First-principles data

Cd5Mg2Te7 (space group R3m) / HSE06 / calculated E_gap: 1.86 eV
Ba2RuMgN (space group P4/mmm) / PBEsol / K_0: 56 GPa
WMoCo6 (space group P-6m2) / LAK (remark: doubtful) / calculated E_gap: 0.00 eV
FeCu2Ga (space group P4/mmm) / LDA / average volume per atom: 11.3 A^3/atom
Sr2PtCd3Ga4 (space group P-4m2) / r2SCAN+SOC / formation energy from the elements: -0.43 eV/atom
V3GaO8 (space group Cm), no spin / PBEsol / relative energy vs. FM start: 59.14 meV per V atom
Nb2O5 (space group P-1), at 4 GPa / r2SCAN+rVV10 / calculated E_gap: 3.16 eV; vs experimental value: Nb2O5 (amorphous) at ambient pressure: band gap = 3.4 eV
Cd2CoSn (space group P63/mmc) / SevenNet-l3i5 (machine-learned potential) / single-crystal elastic constant C44: 14.48 GPa / isotropic Poisson ratio (VRH): 0.406 / longitudinal acoustic velocity (polycrystalline average): 3.318 km/s / shear sound speed (polycrystalline): 1.321 km/s / elastic-constant Debye temperature T_D: 167.1 K
C20H12N4S4 (space group C2/c), at 2 GPa / rVV10 / average volume per atom: 9.9 A^3/atom; vs experimental value: C20H12N4S4 (C2/c) at ambient pressure: volume = 11.37 Å³/atom (293 K, diffraction)
Ag4Hg2SiGeSe4Te4 (space group C2) / HSE06 / formation energy from the elements: -0.27 eV/atom
Cr4AgCdSe8 (space group F-43m) / r²SCAN / crystal density: 5.673 g/cm^3 / nearest-neighbor distance averaged over all atoms: 2.548 Å / a-axis length: 10.75 Å / ⟨d⟩ from the Cd site to its 4 NNs: 2.599 Å
V2FeCo3 (space group C2), +4.5% biaxial strain in the (001) plane / PET-OMat-S (machine-learned potential) / energy relative to the unstrained structure: 46.68 meV/atom / mean in-plane stress σ_∥ (positive = tensile): 13.37 GPa
YMnCuP2 (space group I-4m2) / WC (remark: not the ground state) / net magnetic moment μ: 0.35 μ_B/atom
SnB2Te4 (space group I422) / PBEsol / formation energy from the elements: 0.18 eV/atom
Ge4SnO5 (space group I4) / MACE-MPA-0 (machine-learned potential) / average volume per atom: 15.2 A^3/atom
Sr2CdO2I2 (space group C2/m) / RS-DDH / calculated E_gap: 4.60 eV